First-principles data

HfFeGe in P4/nmm, #129 by r²SCAN → lattice parameter a 3.907 Å, unit-cell edge length c 6.155 Å
copper cobaltite (CuCo2O4) in Fd-3m, #227, neutral vacant O site, 28-atom simulation cell, with respect to the elemental phases by HSE06 (remark: doubtful: it includes the strain energy of another functional's geometry) → defect formation enthalpy ΔHf 3.79 eV
Sc4Rh7Ge6 in Im-3m, #229, Mg-on-Sc substitution, 1/8 substitution by PET-OMat-S (machine-learned potential) → substitutional energy 1.40 eV
TaRu3Co2Al4 in Amm2, (010) surface, 6.3 Å film by PBEsol → E_surf 2.55 J/m²
wulfenite (PbMoO4) in I41/a by HSE06 → average volume per atom 15.1 Å3/atom [measured: volume 14.90 Å³/atom (diffraction)]
ScAgTiSe4 in Imma, #74 by r²SCAN → density 5.142 g/cm³, mean nearest-neighbour distance 2.591 Å, lattice parameter a 7.643 Å, unit-cell edge length b 7.906 Å, unit-cell edge length c 11.04 Å, mean nearest-neighbour (NN) distance of selenium for a coordination number of 4 2.630 Å
CuBSSe in I2_12_12_1, #24, Si-on-B substitution, 1/10 substitution by HSE06 (remark: doubtful: it includes the strain energy of another functional's geometry) → substitutional energy 1.83 eV
Sr4SbP2 in I-42d, #122, In-on-Sb substitution, 1/4 substitution by HSE06 → substitutional energy 0.37 eV